DFT results

Calculations on Pb5SiC2 [P3m1] with SevenNet-0 (machine-learned potential) yield an average volume per atom of 24.2 Å^3/atom.
With RPBE+D3, we obtain for GaAlP2 [P-4m2] an average volume per atom of 20.9 Å^3/atom.
With LDA, we obtain for B1 potassium iodide an average volume per atom of 39.1 Å^3/atom. In experiments on KI (Fm-3m), the volume is 43.78 Å³/atom (diffraction).
With GGA-PBE, we obtain for rock-salt niobium nitride an average volume per atom of 10.8 Å^3/atom. In experiments on it, the volume is 10.57 Å³/atom (diffraction).
Calculations on KAl2TaO6 [P4mm] with GGA-PBE yield an average volume per atom of 11.8 Å^3/atom.
With PET-MAD-S 1.6 (machine-learned potential), we obtain for TaMo2 [Fmmm] an average volume per atom of 16.4 Å^3/atom.
Calculations on CuPt-ordered Ga2SbAs [R3m] with PET-MAD-S 1.6 (machine-learned potential) yield an average volume per atom of 25.8 Å^3/atom.
With GGA-PBEsol, we obtain for PbSiGe2 [P-4m2] an average volume per atom of 25.9 Å^3/atom.
Calculations on barium disulfide (BaS2) [Cmce] with SevenNet-l3i5+D3(BJ) (machine-learned potential) yield an average volume per atom of 29.9 Å^3/atom. In experiments on BaS2 (C2/c), the volume is 29.04 Å³/atom (diffraction).
Calculations on GaAl3N4 [P-43m] ((001) biaxial strain, ε = -1.6%) with PET-OMat-S (machine-learned potential) yield an average volume per atom of 10.7 Å^3/atom.
With WC, we obtain for C54 TiSi2 [Fddd] (+1.5% biaxial strain in the (001) plane) an average volume per atom of 14.3 Å^3/atom. Experiment gives unstrained TiSi2 (Fddd) a volume of 14.14 Å³/atom (diffraction).
With GGA-PBE, we obtain for WMoO6 [P4/mmm] an average volume per atom of 14.0 Å^3/atom.